First-principles data

Compound, Space group, Method, Remark, Result, experimental value
Bi2InPSe3, P3m1, HSE, -, computed least direct gap 1.15 eV, -
CsBaBi, P63/mmc, HSE, -, computed least direct gap 0.93 eV, -
SmBiV2O8, I-4, HSE, 4f levels left out, computed least direct gap 3.91 eV, -
olivine-type NaLuSiO4, -, r²SCAN, -, computed least direct gap 4.96 eV, -
Li4CaSn4Te7, P3m1, HSE, -, computed least direct gap 0.72 eV, -
CaCd3O4, Pm-3m, HSE, -, computed least direct gap 2.49 eV, -
NaNdS2, R-3m, HSE, 4f levels left out, computed least direct gap 3.72 eV, -
Na2VO2N, Pna21, HSE, -, computed least direct gap 3.97 eV, -
TlScS2, R-3m, r²SCAN, -, computed least direct gap 1.92 eV, -
Ge2TeI2, R-3m, HSE06+D3, -, computed least direct gap 1.52 eV; density 5.75 g/cm³, -
antifluorite Na2O, -, HSE, -, computed least direct gap 3.38 eV, -
chalcopyrite ZnSnP2, I-42d, HSE, -, computed least direct gap 1.74 eV, band gap = 1.45 eV (298 K)
AcTeBr, Pmmn, HSE, -, computed least direct gap 2.83 eV, -
Li5Cd2O4, P2/c, HSE, -, computed least direct gap 1.98 eV; density 4.37 g/cm³; energy above competing phases 33 meV/atom, -
YOI, P4/nmm, HSE, -, computed least direct gap 4.81 eV, -
orthorhombic CaZrO3, Pnma, HSE, -, computed least direct gap 5.64 eV, -
Ag5Au3S4, R-3m, HSE, -, computed least direct gap 1.96 eV; computed band gap with spin-orbit coupling 1.87 eV, -
ScSeBr, Pmmn, HSE06+D3, -, computed least direct gap 2.30 eV; density 4.43 g/cm³; energy above competing phases 11 meV/atom, -
NaHSe, P21/m, HSE, -, computed least direct gap 3.57 eV, -
post-perovskite CaPtO3, -, HSE, -, computed least direct gap 3.21 eV, -
Zn2TaN3, Cmc21, HSE, -, computed least direct gap 3.57 eV, -
demicheleite-(Br) (BiSBr), Pnma, HSE, -, computed least direct gap 2.83 eV, "BiSBr (Pnma): smallest direct gap = 2.25 eV (nanostructure, optical absorption)"
YCuZnP2, P3m1, HSE, -, computed least direct gap 1.39 eV, -
arsenopyrite-type RuSbTe, -, r²SCAN, -, computed least direct gap 0.87 eV, band gap = 0.5 eV
RbAuCl2, I-42m, r²SCAN+rVV10, -, computed least direct gap 3.56 eV, -
Cs2OsO4, P21/c, r²SCAN, -, computed least direct gap 1.35 eV, -
TlCdBO3, P213, HSE, -, computed least direct gap 4.14 eV; computed band gap with spin-orbit coupling 3.83 eV; density 6.27 g/cm³; energy above competing phases 40 meV/atom, -
Mg2BeBr6, P-31m, HSE, -, computed least direct gap 5.58 eV, -
Ba2HfSnO6, Fm-3m, HSE, -, computed least direct gap 5.83 eV, -
KTaO3, Pm-3m, HSE, -, computed least direct gap 4.24 eV; density 7.03 g/cm³; energy above competing phases -65 meV/atom, "smallest direct gap = 4.35 eV (single crystal, spectroscopic ellipsometry), density = 7.022 g/cm³ (cubic perovskite, calculated from crystal structure)"
BaPb3Cl8, Pm-3m, HSE, -, computed least direct gap 4.81 eV, -
Li2C2O4, P21/c, HSE06+D3, -, computed least direct gap 5.31 eV; density 2.33 g/cm³; energy above competing phases 82 meV/atom, -